Simulation summary

When Rb2TeCl6 (Fm-3m) is measured, the refractive index is 1.867 (powder, at 589 nm, grain immersion in white light). Within DFT (LDA), Rb2TeCl6 [Fm-3m] is found to have a mean electronic relative permittivity of 3.851, a long-wavelength refractive index (mean over directions) of 1.962 and a birefringence (extraordinary less ordinary index) of 0.000.